First-principles data

Cu2Co8TaTi (space group No. 160), under uniaxial strain of -3% in the [0001] direction, other dimensions fixed by PBEsol → DOS near EF (about ±0.4 eV) 1.228 states/eV per atom, spin polarization near the Fermi level -45.59 %, largest atomic spin magnetic moment 0.994 Bohr magnetons, total energy per atom referenced to zero strain 12.31 meV per atom, applied uniaxial stress (σ > 0 for tension) -12.09 GPa
rock-salt PbTe (space group Fm-3m), -0.75% uniaxial strain along [111] by PBE → V/N 35.3 Å³ per atom [expt.: unstrained PbTe (Fm-3m): volume = 33.60 Å³/atom (diffraction)]
ZrHf (space group No. 187), at p = 3 GPa by PBEsol → DOS near EF (about ±0.2 eV) 0.891 states/eV per atom, average Fermi velocity 3.055 10⁵ m/s
Zn6GaAl3O12 (space group Cm), -2% uniaxial strain along [001] by PBE0 → calculated lowest direct band-gap energy E_dir 3.889 eV
Rh2Co4CuAl7 (space group Amm2), +5.4% shear strain between [100] and [010] by PBEsol → average nearest-neighbor distance 2.436 Å, min. Rh–1NN distance 2.438 Å, maximum first-shell bond length around rhodium 2.956 Å
MnAl2O4 spinel (space group Fd-3m) by PBEsol (remark: doubtful) → directionally averaged hole effective mass (harmonic mean) 4.132 m0
CaBiS2F (space group P4/nmm) by PBE+D3(BJ) (remark: doubtful) → average electronic part of the relative permittivity 12.58, long-wavelength refractive index n∞ averaged over polarisation directions 3.547
InLiPI (space group No. 160) by PBE → V/N 27.7 Å³ per atom
Ta2MoOs (space group Fm-3m), -1.5% biaxial strain in the (001) plane by PBE → DOS near EF (about ±0.2 eV) 0.278 states/eV per atom, average Fermi velocity 5.136 10⁵ m/s, total energy per atom referenced to zero strain 13.24 meV per atom, mean in-plane stress σ∥ (positive = tensile) -8.570 GPa
CuCdInO3 (space group P3m1) by PBEsol → V/N 12.1 Å³ per atom
Ge7C (space group No. 38) by SevenNet-l3i5 (machine-learned potential) → V/N 20.7 Å³ per atom
alpha-GeTe (space group R3m), +1.6% biaxial strain in the (0001) plane, other dimensions held by HSE06@PBE → calculated lowest direct band-gap energy E_dir 0.866 eV
InGaS3 (space group Cm), -0.75% biaxial strain in the (010) plane by HSE06@PBE → calculated band gap Eg 1.97 eV [expt.: unstrained InGaS3 (P61): band gap = 2.73 eV (imaging spectroscopic ellipsometry)]
rock-salt AlAs (space group Fm-3m), +1.5% biaxial strain in the (001) plane by LAK → V/N 18.9 Å³ per atom [expt.: unstrained AlAs (F-43m): volume = 22.67 Å³/atom (diffraction)]
CrRb4S4 (space group No. 215) by PET-OMat-S (machine-learned potential) → softest optical mode frequency at q = 0 (negative if unstable) 27.72 cm⁻¹
SnPtBi2O6 (space group No. 148) by PBEsol → DOS near EF (about ±0.2 eV) 0.278 states/eV per atom
VHf2O6 (space group No. 164) by PET-OMat-S (machine-learned potential) → shear modulus (VRH average) 114.5 GPa, Hill Young's modulus EH 297.4 GPa, C11 395.5 GPa, C12 149.8 GPa, C13 198.0 GPa, C33 327.4 GPa
hafnium nitride (space group No. 194), -3% (0001) biaxial strain, out-of-plane dimension fixed by PBE (remark: doubtful) → average Fermi velocity 5.279 10⁵ m/s
Al3GaO6 (space group No. 146) by PBE0 → calculated lowest direct band-gap energy E_dir 7.516 eV [expt.: Al3GaO6 (alloy, R-3c): band gap = 7.88 eV (film, XPS energy-loss onset)]
GeTiCSn (space group No. 25), in the GePbCSn lattice by PBEsol → DOS near EF (about ±0.2 eV) 0.850 states/eV per atom, average Fermi velocity 2.394 10⁵ m/s, spin polarization near the Fermi level 23.31 %, largest atomic spin magnetic moment 0.330 Bohr magnetons
ScInN2 (space group R-3m) by PBE → softest optical mode frequency at q = 0 (negative if unstable) 123.7 cm⁻¹, average electronic part of the relative permittivity 9.253, long-wavelength refractive index n∞ averaged over polarisation directions 3.042
NiCo2Fe3 (space group No. 164) by EAM (force field) → shear modulus (VRH average) 59.32 GPa, Hill Young's modulus EH 159.2 GPa, C11 294.2 GPa, C12 120.9 GPa, C13 86.90 GPa, C33 330.0 GPa
LaScO3 (space group No. 155) by SevenNet-l3i5 (machine-learned potential) → C44 46.69 GPa, Poisson's ratio (Voigt–Reuss–Hill average) 0.329, longitudinal wave speed cL in a polycrystal 6.094 km/s, shear sound speed (polycrystalline) 3.078 km/s, Debye temperature ΘD from the average sound velocity 419.9 K
lead zirconate (space group No. 99), (001) biaxial strain, ε = -0.75% by HSE06@PBE → calculated band gap Eg 3.17 eV
NiPtRu2 (space group No. 156) by PET-OMat-S (machine-learned potential) → shear modulus (VRH average) 97.42 GPa, Hill Young's modulus EH 258.6 GPa, C11 412.9 GPa, C12 178.1 GPa, C13 159.7 GPa, C33 420.1 GPa
rock salt titanium nitride (space group No. 225), (001) biaxial strain, ε = -1% by GFN1-xTB (tight binding) → softest optical mode frequency at q = 0 (negative if unstable) 263.2 cm⁻¹
Ca3SO6 (space group P21/m) by rev-vdW-DF2 → directionally averaged hole effective mass (harmonic mean) 1.264 m0
mercury telluride (space group No. 216), +0.8% [001] uniaxial strain by revPBE+D3(BJ) → total energy per atom referenced to zero strain 0.084 meV per atom, applied uniaxial stress (σ > 0 for tension) 0.113 GPa
α-titanium nitride bromide, (001) biaxial strain, ε = +1.5% by WC (remark: doubtful) → directionally averaged hole effective mass (harmonic mean) 0.243 m0
Cr3Co2Si (space group Fd-3m) by PBE → lattice constant a 10.35 Å
CaCl2, sheet, -1.2% biaxial strain in its plane by LDA → VBM depth below vacuum 8.42 eV
Zn2CaP2 (space group No. 164) by PET-MAD-S 1.6 (machine-learned potential) (remark: without LO-TO splitting) → highest phonon wavenumber at q = 0 (without LO–TO splitting) 295 cm⁻¹